Co7Si16Sb [Fm-3m], dilute Sb solute by r2SCAN → heat of solution of the dopant 1.48 eV, heat of solution of the dopant at saturation 1.48 eV, change of volume by one atom of the dopant 10.0 Å³, binding energy of the dopant with a vacancy 0.57 eV
Zr$_3$SiO$_8$ [I$\bar{4}$2m] by r2SCAN → formation energy -3.54 eV per atom
CeThN2 [R-3m], (10-14) surface by r²SCAN+rVV10 → surface energy 1.23 J/m²
Ta$_4$N$_5$ [I4/m] by r2SCAN → elongation of the equilibrium shape 1, flatness of the equilibrium shape 1.02, share of the equilibrium shape on its main form of face 60 %, mean surface energy of the equilibrium shape 1.60 J/m², formation energy of a 5 nm particle -1.108 eV per atom, sphericity of the equilibrium shape 0.83
GeSi$_2$Se$_6$ [C2/c] by r²SCAN+rVV10 → magnetic moment 0.00 μB per atom
ZrFeSi [Pnma], double counting: fixed, kelvin: 600 by r²SCAN+DMFT at 600 K with a fixed double counting, paramagnetic → paramagnet's gap by DMFT 0.0 eV
Sc$_6$Rh$_2$Sn [Immm] by r2SCAN → shear modulus 36 GPa, Young's modulus 96 GPa
zinc-blende MgTe by G0W0 with spin-orbit coupling → calculated band gap 4.06 eV; vs experiment: band gap 3.6 eV
wurtzite GaN [P6$_3$mc], substitutional Rh impurity at the Ga site (Rh$_{\mathrm{Ga}}$) by the study of a defect (r²SCAN, against HSE06's band edges) → defect's formation energy in mid-gap, under the growth that favours it 5.78 eV
Sr$_3$CdV$_{12}$O$_{32}$ [C2/m] by r²SCAN+U (remark: the magnetic order is undecided) → magnetic moment 0.08 μB per atom
Cu$_{23}$Ag$_{17}$ [P1], interstitial B (B$_{\mathrm{i}}$) by r2SCAN → binding energy of one added B atom -0.94 eV, volume that one added B atom takes up 8.0 Å³, change of the cell's net moment with one B atom added 0.00 μB
Fe$_2$Pt$_3$Al [Cmmm] by r2SCAN → magnetic moment 0.00 μB per atom
alpha-ThSi$_2$ by r2SCAN → magnetic moment 0.00 μB per atom
CdAlBiTe [R3m] by HSE06 → calculated least direct gap 0.58 eV, calculated band gap with spin-orbit coupling 0.00 eV
Y$_9$Ga$_5$S$_{21}$ [R3] by r2SCAN → volume 21.2 Å³ per atom
pyrochlore Sc$_2$Ge$_2$O$_7$(100) surface by r2SCAN → surface energy 2.25 J/m²